With r2SCAN+U, we obtain for rhombohedral NiCr3O6 [R3, no. 146] a bulk modulus B of 227 GPa. With r2SCAN+rVV10, we obtain for triclinic GaHfF7 [P-1, no. 2] a volume of 11.8 Å³/atom. With r2SCAN, we obtain for the (3 1 0) CsCl-type TiBe surface an E_surf of 2.83 J/m². With r2SCAN, we obtain for rhombohedral Rb4MgTi4Te9 [R3m, no. 160] a net magnetization of 0.00 Bohr magnetons per atom. Calculations on Rb3Hg2Cl7 [I4/mmm] with HSEsol yield a volume of 30.2 Å³/atom. Calculations on Gd2Hf2O7 [Fd-3m] with r2SCAN yield a largest site-resolved magnetic moment of 6.86 μB, a magnetization of 0.00 T and an energy of the lowest non-ferromagnetic order relative to the ferromagnetic state of -2 meV per magnetic atom. With r2SCAN, we obtain for monoclinic PdAgGa2 [P21, no. 4] a volume of 15.9 Å³/atom. Calculations on C3S2 [Cmce] with diffusion Monte Carlo on cohesion (with LDA's fixed nodes, against r2SCAN+rVV10) yield a DMC correction to E_coh of -0.15 eV/atom. Calculations on trigonal ZnNbN [P3m1, no. 156] with r2SCAN yield a net magnetization of 0.00 Bohr magnetons per atom. With r2SCAN, we obtain for tetragonal silver indium sulfide a volume of 24.6 Å³/atom. In the lab, AgInS2 (I-42d) shows a volume of 24.16 Å³/atom (diffraction). Calculations on monoclinic BiCu4O3 [P2/c, no. 13] (treated as non-magnetic) with r2SCAN+rVV10 yield a theoretical smallest direct gap of 0.63 eV. Calculations on cubic CuVO3 [Im-3, no. 204] with r2SCAN yield a density ρ of 5.74 g cm⁻³, an energy relative to the most stable decomposition products of 76 meV/atom, a cohesive energy of 5.26 eV/atom and a density of states at the Fermi energy of 0.27 per eV per atom.